| crystal | space group | case | theory | remark | result | measured |
|---|---|---|---|---|---|---|
| C9GeSi5Sn3 | P31m | - | TPSS | doubtful: it includes the strain energy of another functional's geometry | energy of mixing from SnSi2C3 and SnGe2C3 in the P3m1 structure -1.258 meV/atom | - |
| HfO2 | P42/nmc | - | PET-MAD-S 1.6+D3(BJ) (machine-learned potential) | - | volume 11 Å³ per atom | HfO2 (P21/c): volume 11.53 Å³/atom (diffraction) |
| Mg4SiGe | R-3m | (11-20) surface, 9.0 Å film | GGA-PBEsol | - | electron affinity 3.5 eV | - |
| Ag3InS2 | Ibam | - | GGA-PBEsol | - | density 5.751 g/cm³; mean distance to the nearest neighbour 2.443 Å; lattice constant a 7.550 Å; lattice constant b 9.235 Å; lattice constant c 8.324 Å; mean distance from In to its 4 nearest neighbours 2.982 Å | - |
| TiRuNiAl | P4mm | (110) surface, 6.4 Å film | GGA-PBEsol | - | mean distance to the nearest neighbour 2.491 Å; distance between the film's outermost nuclei 4.397 Å; shortest distance between two atoms 2.392 Å | - |
| rutile O2Ti | P4_2/mnm | - | HSE | - | theoretical widest gap near the Fermi level 3.374 eV; theoretical gap between filled and empty levels 3.374 eV | band gap 3.01 eV (rutile) |
| InC | P63/mmc | - | PET-MAD-S 1.6 (machine-learned potential) | - | formation energy 1.3 eV per atom | - |
| BrN3SnTi2 | P4/mmm | - | PET-OMat-S (machine-learned potential) | - | volume 13 Å³ per atom | - |
| A15 V3Si | Pm-3n | Ge substituting for Si, 1 in 8 | GGA-PBEsol | - | density of states within about 0.4 eV of the Fermi level 1.246 states/eV per atom | - |
| RbSn2AsBr2 | P-6m2 | Se substituting for Br, 1 in 8 | LDA | doubtful | net spin moment of the cell 0.001 μB; largest spin moment on one atom 0.000 μB | - |
| Al5As4Sb | I-4m2 | - | GGA-PBEsol | - | lattice constant a 4.091 Å; lattice constant c 28.82 Å; density 3.830 g/cm³; mean distance to the nearest neighbour 2.489 Å; shortest distance between two atoms 2.474 Å | - |
| GeSiN2O | P21 | (001) surface, 14.4 Å film | revPBE | - | electron affinity 3.3 eV | - |
| HfTiO4 | C2 | (100) surface, 4.8 Å film | HSE | - | theoretical smallest direct gap 5.609 eV | - |
| TaTe4W | Pmn2_1 | - | GGA-PBEsol | - | volume 25 Å³ per atom | - |
| ordered Mg0.5Zn0.5O (11-20) | P3m1 | 8.2 Å slab | r2SCAN+rVV10 | - | electron affinity 3.3 eV | - |
| Ag2Cl6Re | R-3 | - | HSE06@PBE | - | magnetic moment 0.3 μB per atom | - |
| HgZnSeTe | R3m | In substituting for Hg, 1 in 7 | PBE+D3(BJ) | doubtful: it includes the strain energy of another functional's geometry | substitution energy 0.0 eV | - |
| KAg3Se2 | C2/m | - | GGA-PBE | - | lattice constant a 16.69 Å; lattice constant b 4.423 Å; lattice constant c 8.939 Å; density 5.797 g/cm³; mean distance to the nearest neighbour 2.769 Å; β of the conventional cell 115.3 ° | a = 16.61, b = 4.384, c = 8.759 Å (crystal structure determination, on the paper's own axes) |
| C | - | nanosheet | HSE | - | theoretical gap between filled and empty levels 0.000 eV | - |
| ZrTaSnSe6 | P3m1 | neutral Sn-on-Zr antisite, 36-atom cell | vdW-DF-cx | doubtful | density of states within about 0.4 eV of the Fermi level 0.279 states/eV per atom | - |
| CdSe3Zn2 | P6_3mc | Mg(Zn) (site 1 of 2), 1 of 12 replaced | GGA-PBEsol | - | lattice constant a 4.085 Å; lattice constant c 20.27 Å; mean distance from the doped site to its 4 nearest neighbours 2.571 Å; change in volume per atom 0.914 % | - |
| quartz (O2Si) | P3_221 | (10-10) surface plane, 11.4 Å slab | LAK | doubtful: the cell's symmetry or starting geometry may have kept it from a lower structure | ionization energy 7.7 eV | O2Si (amorphous): ionisation energy 9.4 eV |
| CrNiTe2 | Imm2 | - | GGA-PBEsol | - | density of states within about 0.2 eV of the Fermi level 0.761 states/eV per atom; spin polarisation near the Fermi level 12.42 %; largest spin moment on one atom 3.396 μB | - |
| ordered Sc0.5Al0.5N (010) | Cm | 10.1 Å slab | r²SCAN | - | electron affinity 1.7 eV | - |
| Ag2Sr (110) | Imma | 10.1 Å slab | MACE-MPA-0 (machine-learned potential) | - | surface energy 0.6 J/m² | - |
| Ba6BiLiN2 | P-6m2 | - | AM05 | - | formation energy -0.7 eV per atom | - |
| Ag2Au (10-11) | P-3m1 | 12.0 Å slab | GGA-PBE | - | work function 4.7 eV | - |
| PbSi3Ge4 | P-43m | - | GGA-PBE | - | shear modulus (Hill average) 41.08 GPa; Young's modulus (Hill average) 100.3 GPa; highest zone-centre vibration of the computed cell 362.9 cm⁻¹; energy of mixing from SiGe and PbGe in the F-43m structure 68.24 meV/atom | - |
| ordered Hf0.5Zr0.5O2 | I-4m2 | Y(Zr), doped with 11.1% yttrium | GGA-PBEsol | - | theoretical gap between filled and empty levels 0.000 eV | - |
| CaClF (11-20) | P6_3/mmc | 5.9 Å slab | GGA-PBE | - | electron affinity 1.9 eV | - |
| AgBi2S3Br | P21/m | (010) surface, 6.0 Å film | PBE+D3(BJ) | doubtful: it includes the strain energy of another functional's geometry | surface energy 0.7 J/m² | - |
| fcc Pd (111) | - | 13.4 Å slab | GGA-PBEsol | - | mean distance to the nearest neighbour 2.734 Å; distance between the film's outermost nuclei 11.17 Å; shortest distance between two atoms 2.731 Å | - |